In3BPSb3 in R3m; PET-OMat-S (machine-learned potential); volume per atom 29 A^3/atom
ZnAl2O4 spinel in Fd-3m, -1% biaxial strain in the (110) plane; PBEsol; calculated minimum direct energy gap 4.011 eV
orthorhombic TaVMo2 in Cmmm; HSE06; ΔEf -0.1 eV per atom
hexagonal Ga2S3 in P61, +1% biaxial strain in the (0001) plane; r2SCAN; strain energy 0.975 meV atom⁻¹; mean in-plane stress (negative in compression) 0.687 GPa
orthorhombic Ta3N5; r2SCAN; ΔEf -1.3 eV per atom [observed: formation enthalpy = -849.8 kJ/mol (powder, high-temperature oxide melt drop solution calorimetry)]
Cu in R-3m; r2SCAN; density 9.192 g/cm³; average nearest-neighbor distance ⟨dNN⟩ 2.527 Å; a 2.535 Å; length of lattice vector c 18.57 Å; shortest Cu–X distance (X any atom) 2.527 Å [observed: Cu (fcc, Fm-3m): density = 8.9 g/cm³ (298 K)]
hexagonal KHIBr in P63mc; HSE06+BSE; ground-state direct-exciton binding energy 1.331 eV; energy of the first bright exciton 4.071 eV; index of refraction at 589 nm (excitons included) 1.896
tetragonal Nb7Au in P4/mmm, at 16 GPa; HSE06; DOS within ~0.2 eV of EF 0.608 states/eV per atom